Calculated properties

Q: What does MACE-MPA-0+D3(BJ) (machine-learned potential) give for In4SSeTe2 (space group Cm)?
A: The heat of formation is -0.38 eV/atom.

Task: estimate the PBE result for GaInS3 (space group R32).
Answer: heat of formation -0.48 eV/atom

Q: What does PBEsol give for marcasite-type ruthenium diantimonide?
A: The heat of formation is -0.26 eV/atom.
Measurements on RuSb2 (Pnnm) find a formation enthalpy of -50.39 kJ/mol (powder, high-temperature direct synthesis calorimetry).

Q: What does MACE-MPA-0+D3(BJ) (machine-learned potential) give for Al2AsInP2 (space group Imm2)?
A: The heat of formation is -0.41 eV/atom.

Task: estimate the PET-OMat-S (machine-learned potential) result for Ge2NiPd (space group P2_1/m).
Answer: heat of formation -0.35 eV/atom

Task: estimate the PBE result for PdPtSn8 (space group C222) (remark: doubtful: it includes the strain energy of another functional's geometry).
Answer: heat of formation -0.24 eV/atom

Task: estimate the PBE result for AsGa4P2Sb (space group R3m).
Answer: heat of formation -0.29 eV/atom

Task: estimate the WC result for Ta3NbP4 (space group C2) (remark: doubtful: it includes the strain energy of another functional's geometry).
Answer: heat of formation -1.05 eV/atom

Q: What does PBEsol give for an ultrathin sheet of BrC4I3Y4?
A: The heat of formation is -1.07 eV/atom.

Q: What does PBE+D3(BJ) give for an ultrathin sheet of Bi2MnTe4 (space group R-3m) (1-layer)?
A: The heat of formation is -0.14 eV/atom.

Task: estimate the LDA result for tetragonal lanthanum dicarbide (remark: doubtful: it includes the strain energy of another functional's geometry).
Answer: heat of formation -0.08 eV/atom
Measurements on it find a formation enthalpy of -17 kcal/mol (298 K).

Q: What does AM05 give for In3O6Sc (space group R3) (remark: doubtful: it includes the strain energy of another functional's geometry)?
A: The heat of formation is -2.03 eV/atom.

Task: estimate the PBE+D3(BJ) result for Cd2HgS8Zn5 (space group Pm).
Answer: heat of formation -0.83 eV/atom

Task: estimate the PBEsol result for M-yttrium tantalate (space group C2/c) (remark: doubtful: it includes the strain energy of another functional's geometry).
Answer: heat of formation -3.43 eV/atom
When it is measured, the formation enthalpy is -2067 kJ/mol (powder, 298 K, oxide melt solution calorimetry).

Q: What does r²SCAN give for Mg2O6SiSn (space group R3)?
A: The heat of formation is -2.66 eV/atom.

Q: What does PBE+D3(BJ) give for NbWSe4 (space group Pmmn)?
A: The heat of formation is -0.70 eV/atom.